Q: What does r2SCAN+U give for NaTl₂Cr₃F₁₂ (space group C2/m)?
A: The theoretical VBM–CBM gap is 3.28 eV.

Task: estimate the r²SCAN result for Eu₆PoO₁₂ (space group R3̄).
Answer: theoretical VBM–CBM gap 0.17 eV

Q: What does HSE06 give for SrCaAuAs (space group F-43m)?
A: The theoretical VBM–CBM gap is 0.65 eV.

Task: estimate the HSE06 result for MgPtTeO₆ (space group P3̄1c).
Answer: theoretical VBM–CBM gap 4.00 eV

Q: What does r2SCAN+rVV10 give for C₁₇H₁₈N₂O (space group P2₁)?
A: The theoretical VBM–CBM gap is 4.02 eV.

Q: What does HSE06 give for BaFe₂O(BO₃)₂ (space group R32)?
A: The theoretical VBM–CBM gap is 4.60 eV.

Q: What does HSE06 give for Pr₄CoBr₅ (space group C2/m) (remark: 4f levels left out)?
A: The theoretical VBM–CBM gap is 0.20 eV.

Task: estimate the r2SCAN+rVV10 result for Ca3Bi5 (space group I-4m2).
Answer: theoretical VBM–CBM gap 0.00 eV

Q: What does r²SCAN give for BaLaF₅ (space group P4/mmm)?
A: The theoretical VBM–CBM gap is 6.22 eV.

Q: What does r2SCAN+U give for CrNbO4 (space group I41md)?
A: The theoretical VBM–CBM gap is 2.27 eV.
Measurements on CrNbO4 (alloy, P42/mnm) find a band gap of 2.39 eV (UV-vis diffuse reflectance).

Task: estimate the r²SCAN result for Cu₂WO₄ (space group P1̄).
Answer: theoretical VBM–CBM gap 1.30 eV
As measured, Cu2WO4 (P1) has a band gap of 1.97 eV (powder, diffuse reflectance).

Q: What does r²SCAN give for tribarium tungstate (space group Fm3̄m)?
A: The theoretical VBM–CBM gap is 3.14 eV.